Crystal & Space group & Theory & Average volume per atom [Å3/atom] & observed \\
\hline
Mg(NH3)2Cl2 & Imma & r²SCAN+rVV10 & 11.0 & - \\
stannite CdCu₂SnTe₄ & - & HSE06+D3 & 28.8 & - \\
KIF4 & I4/mcm & r2SCAN & 19.0 & - \\
AlInSc₂ & P4/mmm & r2SCAN & 20.8 & - \\
N₂TaTi₃ & Cmcm & r2SCAN & 12.6 & - \\
C₂Hf₂Ti & C2/m & r2SCAN & 14.0 & - \\
Ga₅Pu & Immm & r2SCAN & 19.1 & - \\
Co(NO₃)₂·2H₂O & P2₁/c & r²SCAN+U & 9.8 & - \\
A-site-ordered perovskite Cr₄Cu₃O₁₂Y & - & r2SCAN & 9.5 & - \\
BeCaO₅Y₂ & Pna2₁ & r2SCAN & 11.2 & - \\
HfNi₅ & F-43m & r2SCAN & 12.0 & - \\
SnYb & P4/mmm & r²SCAN+rVV10 & 25.9 & volume 27.06 Å³/atom (diffraction) \\